{"compound": "lithium niobite (LiNbO2)", "method": "DFT (r2SCAN)", "high-frequency dielectric constant ε∞": 8.26, "ionic dielectric constant": 6.53, "index of refraction (n)": 2.87, "birefringence magnitude": 1.345, "below-gap reflectance": 0.234, "electronic dipole polarizability [Å³ per formula unit]": 6.43}
{"compound": "S2SeZn3", "space_group": "Cc", "method": "DFT (r2SCAN)", "high-frequency dielectric constant ε∞": 5.76, "ionic dielectric constant": 3.13, "index of refraction (n)": 2.40, "birefringence magnitude": 0.003, "below-gap reflectance": 0.169, "electronic dipole polarizability [Å³ per formula unit]": 18.1}
{"compound": "AsCrMnO6", "space_group": "P42nm", "method": "r2SCAN+U and HSE06", "high-frequency dielectric constant ε∞": 5.79, "ionic dielectric constant": 8.71, "index of refraction (n)": 2.41, "birefringence magnitude": 0.200, "below-gap reflectance": 0.170, "electronic dipole polarizability [Å³ per formula unit]": 12.4}
{"compound": "Br4MnRb2", "space_group": "I4/mmm", "method": "r2SCAN+U+rVV10 and HSE06", "high-frequency dielectric constant ε∞": 2.96, "ionic dielectric constant": 4.97, "index of refraction (n)": 1.72, "birefringence magnitude": 0.038, "below-gap reflectance": 0.070, "electronic dipole polarizability [Å³ per formula unit]": 22.4}
{"compound": "O12Sc4Ti3", "space_group": "P-1", "method": "hybrid DFT (HSE06)", "high-frequency dielectric constant ε∞": 4.82, "index of refraction (n)": 2.19, "birefringence magnitude": 0.069, "below-gap reflectance": 0.140, "electronic dipole polarizability [Å³ per formula unit]": 27.3}
{"compound": "Cl3KMn", "space_group": "P4/mbm", "method": "r2SCAN+U and HSE06", "high-frequency dielectric constant ε∞": 2.95, "ionic dielectric constant": 10.5, "index of refraction (n)": 1.72, "birefringence magnitude": 0.005, "below-gap reflectance": 0.070, "electronic dipole polarizability [Å³ per formula unit]": 11.8}
{"compound": "BaGe4N7Y", "space_group": "P63mc", "method": "DFT (r2SCAN)", "high-frequency dielectric constant ε∞": 5.52, "ionic dielectric constant": 9.87, "index of refraction (n)": 2.35, "birefringence magnitude": 0.009, "below-gap reflectance": 0.162, "electronic dipole polarizability [Å³ per formula unit]": 25.2}
{"compound": "AgBiMo4O14", "space_group": "I4", "method": "hybrid DFT (HSE06)", "high-frequency dielectric constant ε∞": 3.70, "index of refraction (n)": 1.92, "birefringence magnitude": 0.097, "below-gap reflectance": 0.100, "electronic dipole polarizability [Å³ per formula unit]": 37.3}
{"compound": "FeO10P2Ti2", "space_group": "P21/c", "method": "r2SCAN+U and HSE06", "high-frequency dielectric constant ε∞": 3.69, "ionic dielectric constant": 7.97, "index of refraction (n)": 1.92, "birefringence magnitude": 0.142, "below-gap reflectance": 0.099, "electronic dipole polarizability [Å³ per formula unit]": 19.8}
{"compound": "CrNbO6Ta", "space_group": "P42nm", "method": "hybrid DFT (HSE06)", "high-frequency dielectric constant ε∞": 6.15, "index of refraction (n)": 2.48, "birefringence magnitude": 0.319, "below-gap reflectance": 0.181, "electronic dipole polarizability [Å³ per formula unit]": 15.2}
{"compound": "orthorhombic GaLiSe2", "method": "DFT (r2SCAN)", "high-frequency dielectric constant ε∞": 5.28, "ionic dielectric constant": 2.67, "index of refraction (n)": 2.30, "birefringence magnitude": 0.057, "below-gap reflectance": 0.155, "electronic dipole polarizability [Å³ per formula unit]": 13.2}
{"compound": "AgP2", "space_group": "P21/c", "method": "DFT (r2SCAN)", "high-frequency dielectric constant ε∞": 12.6, "ionic dielectric constant": 0.92, "index of refraction (n)": 3.55, "birefringence magnitude": 0.235, "below-gap reflectance": 0.314, "electronic dipole polarizability [Å³ per formula unit]": 10.8}
{"compound": "H4PdRb2", "space_group": "P42/mnm", "method": "DFT (r2SCAN)", "high-frequency dielectric constant ε∞": 2.70, "ionic dielectric constant": 2.79, "index of refraction (n)": 1.64, "birefringence magnitude": 0.022, "below-gap reflectance": 0.059, "electronic dipole polarizability [Å³ per formula unit]": 12.7}
{"compound": "Pb4(CO3)Cl6·H2O", "space_group": "P21/m", "method": "hybrid DFT (HSE06)", "high-frequency dielectric constant ε∞": 4.25, "index of refraction (n)": 2.06, "birefringence magnitude": 0.073, "below-gap reflectance": 0.120, "electronic dipole polarizability [Å³ per formula unit]": 39.2}
{"compound": "Mo2Ni3O11Se", "space_group": "P-1", "method": "r2SCAN+U and HSE06", "high-frequency dielectric constant ε∞": 4.33, "ionic dielectric constant": 4.94, "index of refraction (n)": 2.08, "birefringence magnitude": 0.112, "below-gap reflectance": 0.123, "electronic dipole polarizability [Å³ per formula unit]": 25.2}
{"compound": "Zr2Ru3Sb2", "space_group": "R3m", "method": "DFT (r2SCAN)", "high-frequency dielectric constant ε∞": 23.7, "ionic dielectric constant": 20.7, "index of refraction (n)": 4.86, "birefringence magnitude": 0.077, "below-gap reflectance": 0.434, "electronic dipole polarizability [Å³ per formula unit]": 27.1}
{"compound": "Cl3CsCu", "space_group": "P6122", "method": "hybrid DFT (HSE06)", "high-frequency dielectric constant ε∞": 3.14, "index of refraction (n)": 1.77, "birefringence magnitude": 0.092, "below-gap reflectance": 0.078, "electronic dipole polarizability [Å³ per formula unit]": 13.1, "measured": "refractive index = 1.75 (powder, at 589 nm, in the basal plane, grain immersion)"}
{"compound": "FNpO4P", "space_group": "P21/c", "method": "hybrid DFT (HSE06)", "high-frequency dielectric constant ε∞": 3.22, "index of refraction (n)": 1.80, "birefringence magnitude": 0.083, "below-gap reflectance": 0.081, "electronic dipole polarizability [Å³ per formula unit]": 9.67}
{"compound": "La2O6TiV", "space_group": "P21/c", "method": "hybrid DFT (HSE06)", "high-frequency dielectric constant ε∞": 6.01, "index of refraction (n)": 2.45, "birefringence magnitude": 0.015, "below-gap reflectance": 0.177, "electronic dipole polarizability [Å³ per formula unit]": 18.6}
{"compound": "Cs3MnO3", "space_group": "P-1", "method": "PBEsol+U", "high-frequency dielectric constant ε∞": 3.99, "ionic dielectric constant": 7.15, "index of refraction (n)": 2.00, "birefringence magnitude": 0.198, "below-gap reflectance": 0.111, "electronic dipole polarizability [Å³ per formula unit]": 19.2}
{"compound": "As2O12SZr2", "space_group": "Cc", "method": "hybrid DFT (HSE06)", "high-frequency dielectric constant ε∞": 2.72, "index of refraction (n)": 1.65, "birefringence magnitude": 0.029, "below-gap reflectance": 0.060, "electronic dipole polarizability [Å³ per formula unit]": 24.5}
{"compound": "Cu4MnSi2S7", "space_group": "C2", "method": "hybrid DFT (HSE06)", "high-frequency dielectric constant ε∞": 6.28, "index of refraction (n)": 2.51, "birefringence magnitude": 0.031, "below-gap reflectance": 0.185, "electronic dipole polarizability [Å³ per formula unit]": 38.2}
{"compound": "AlCrIn2S6", "space_group": "C2/c", "method": "r2SCAN and PBEsol+U", "high-frequency dielectric constant ε∞": 8.64, "ionic dielectric constant": 8.26, "index of refraction (n)": 2.94, "birefringence magnitude": 0.127, "below-gap reflectance": 0.242, "electronic dipole polarizability [Å³ per formula unit]": 35.8}
{"compound": "FKO2Se", "space_group": "P21/m", "method": "DFT (r2SCAN)", "high-frequency dielectric constant ε∞": 2.43, "ionic dielectric constant": 3.54, "index of refraction (n)": 1.56, "birefringence magnitude": 0.102, "below-gap reflectance": 0.048, "electronic dipole polarizability [Å³ per formula unit]": 7.06}